Tersoff (force field) run on quartz (SiO2) (P3221), -0.75% biaxial strain in the (11-20) plane finished: volume = 13.6 Å³/atom; vs measured: unstrained SiO2 (P3121): volume = 12.56 Å³/atom (diffraction)
DFT-PBEsol run on cubic W2Zr (Fd-3m), -1.2% uniaxial strain along [111] finished: volume = 18.0 Å³/atom; vs measured: unstrained W2Zr (Fd-3m): volume = 18.51 Å³/atom (diffraction)
MACE-MPA-0 (machine-learned potential) run on MnAlO3 (P-1), -2.4% biaxial strain in the (001) plane finished: volume = 9.6 Å³/atom
r2SCAN+rVV10 run on 2H-WSe2, +1.2% biaxial strain in the (0001) plane finished: volume = 21.1 Å³/atom; vs measured: unstrained WSe2 (P63/mmc): volume = 20.26 Å³/atom (diffraction)
DFT-PBEsol run on Ag3Cu3Sn2 (Pmm2), -1% biaxial strain in the (001) plane finished: volume = 16.1 Å³/atom
DFT-PBE run on monoclinic SnRuSr2O6 (C2/m), +1% biaxial strain in the (100) plane finished: volume = 13.4 Å³/atom
DFT-PBE run on orthorhombic Ti2SnPb3O9 (Pmm2), +2.4% biaxial strain in the (010) plane finished: volume = 15.1 Å³/atom
DFT-PBE run on monoclinic CuAuCs2O2 (C2/m) finished: volume = 30.2 Å³/atom
DFT-PBE run on Tl2Ga2SeTe3 (Pma2) finished: volume = 31.3 Å³/atom
SevenNet-l3i5 (machine-learned potential) run on Ir2Cu3Al3 (P-6m2) finished: volume = 14.9 Å³/atom
MACE-MPA-0 (machine-learned potential) run on D019 AlTi3 finished: volume = 16.6 Å³/atom; vs measured: volume = 16.72 Å³/atom (300 K, diffraction)
MACE-MPA-0 (machine-learned potential) run on rhombohedral ordered Mg0.5Zn0.5Te (R3m), -1.5% uniaxial strain along [11-20] finished: volume = 32.0 Å³/atom
PET-OMAD-S (machine-learned potential) run on HfZr5N6 (P-6m2) finished: volume = 11.7 Å³/atom
PET-OMat-S (machine-learned potential) run on TiNbSi4 (F222), -2.4% biaxial strain in the (010) plane finished: volume = 14.0 Å³/atom
DFT-PBEsol run on Ag3In3Bi2 (Pm), at 4.5 GPa finished: volume = 22.1 Å³/atom
PET-OMat-S (machine-learned potential) run on cubic Co3O4 (Fd-3m) (remark: not the ground state) finished: volume = 9.6 Å³/atom; vs measured: volume = 9.43 Å³/atom (296 K, diffraction)